{"compound": "MgMoO4", "space_group": "Cmcm", "method": "DFT-HSE06", "computed smallest direct gap [eV]": 5.445, "measured": "MgMoO4 (C2/m): band gap = 4.97 eV (single crystal, optical absorption edge)"}
{"compound": "InAl3BAs5", "space_group": "R3m", "method": "PBE0", "computed smallest direct gap [eV]": 0.889}